Simulation summary

PBE+U gives AlEu$_{2}$P$_{3}$Sr (space group Cmce, orthorhombic) a largest spin moment on one atom of 6.730 μB. r2SCAN predicts that CdGeNi$_{2}$O$_{5}$ (space group P4/nmm, tetragonal) has a largest spin moment on one atom of 1.670 μB. r2SCAN predicts that InMn$_{2}$NaTe$_{4}$ (space group I-42m, tetragonal) (uniaxial [110] strain of +3%) has a largest spin moment on one atom of 4.336 μB. PBE gives MoTe$_{4}$V (space group P-6m2, hexagonal) (cell parameters taken from WMoTe$_{4}$) a largest spin moment on one atom of 1.306 μB. LDA predicts that O$_{6}$Pb$_{2}$TaTi (space group P4/mmm, tetragonal) ([100] axis strained by +1%, remaining dimensions unchanged) (remark: doubtful) has a largest spin moment on one atom of 0.001 μB. PBE+U predicts that F$_{4}$MnPb (space group I4$_{1}$/a, tetragonal) has a largest spin moment on one atom of 4.670 μB. PBE+U gives K6MnO4 (space group P63mc) a largest spin moment on one atom of 4.500 μB. r2SCAN gives CrIn$_{2}$O$_{3}$ (space group Pnma, orthorhombic) a largest spin moment on one atom of 2.900 μB. PBEsol predicts that Mn$_{2}$O$_{7}$P$_{2}$ (space group P2$_{1}$/c, monoclinic) (remark: not the ground state) has a largest spin moment on one atom of 4.484 μB. r2SCAN predicts that Ca$_{4}$Mn$_{2}$O$_{11}$Sc$_{2}$ (space group P4/mmm, tetragonal) (cell parameters taken from Ca$_{4}$Al$_{2}$Mn$_{2}$O$_{11}$) has a largest spin moment on one atom of 2.326 μB. r2SCAN gives Co3Mn4O6F6 (space group I-43m) a largest spin moment on one atom of 4.200 μB. PBEsol predicts that GdTaO4 (space group P2/c) (+3% biaxial strain in the (001) plane, other dimensions held) has a largest spin moment on one atom of 6.788 μB, an energy relative to the unstrained cell of 20.75 meV/atom and a mean in-plane stress, positive in tension of 8.594 GPa. PBE+U gives F$_{7}$Li$_{3}$Mn (space group R3m, rhombohedral) a largest spin moment on one atom of 2.970 μB. PBEsol predicts that Li2MnSiO4 (space group Fmm2) has a largest spin moment on one atom of 4.336 μB. SCAN gives MnPS$_{3}$ (space group C2/m, monoclinic) (remark: not the ground state) a largest spin moment on one atom of 4.411 μB. In the lab, it shows an ordered moment of 4.43 μB (for Mn, by neutron diffraction). PBEsol predicts that NiRu$_{5}$Ti$_{4}$ (space group P4/mmm, tetragonal) (remark: doubtful) has a largest spin moment on one atom of 0.602 μB.